LuMnNi4In2 (R-3m, no. 166) (-0.8% equibiaxial strain in (0001)) was studied in PET-OMat-S (machine-learned potential), where its volume equals 15.1 Å³/atom.
Within PET-OMAD-S (machine-learned potential), SiGe2Sb4 (P2_1/m, no. 11) is found to have a volume of 31.7 Å³/atom.
Experimentally, unstrained ZrO2 (P42/nmc) has a volume of 11.13 Å³/atom (diffraction). Within MACE-MPA-0 (machine-learned potential), t-ZrO2 (uniaxial strain ∥ [110]: +1%) is found to have a volume of 11.8 Å³/atom.
GeSi13 (Cm, no. 8) (-3% equibiaxial strain in (001)) was studied in MACE-MPA-0 (machine-learned potential), where its volume equals 19.9 Å³/atom.
Within GGA-PBEsol, AlC2N (Pmm2, no. 25) is found to have a volume of 8.2 Å³/atom.
LaLuAl2O6 (I-42m, no. 121) was studied in r²SCAN, where its volume equals 10.4 Å³/atom.
IrNi5Cu2Al8 (Cmmm, no. 65) was studied in GGA-PBEsol, where its volume equals 12.3 Å³/atom.
Cs4BiNbCl12 (P-3m1, no. 164) was studied in MACE-MPA-0 (machine-learned potential), where its volume equals 40.2 Å³/atom.